crystal  symmetry  system  functional  remark  top zone-centre optical mode [1/cm]  lab value
BiO2  C2/c  -  PET-OMat-S (machine-learned potential)  without LO-TO splitting  624  -
HfNi5  #216  -  DFT-PBEsol  without LO-TO splitting  424  -
Ni2Ga2Sn  #164  (0001) plane strained biaxially by -1.5%  DFT-r2SCAN  without LO-TO splitting  258  -
1T-TaS2  #164  -  LDA+SOC  without LO-TO splitting  378  TaS2 (2H, P63/mmc): highest zone-centre phonon = 400 cm⁻¹ (Raman spectroscopy)
AgCd2AlSe4  I-42m  -  DFT-HSE06  without LO-TO splitting  349  -
B1 HfN  -  shear strain of +1.8% between the [110] and [001] directions  PET-OMAD-S (machine-learned potential)  without LO-TO splitting  522  -
BiSeI  #186  -  rVV10  without LO-TO splitting  167  BiSeI (Pnma): highest zone-centre phonon = 181 cm⁻¹ (film, Raman)
La2YFe3Si6  #12  shear strain of +3.38% between the [100] and [010] directions  DFT-HSE06  without LO-TO splitting  416  -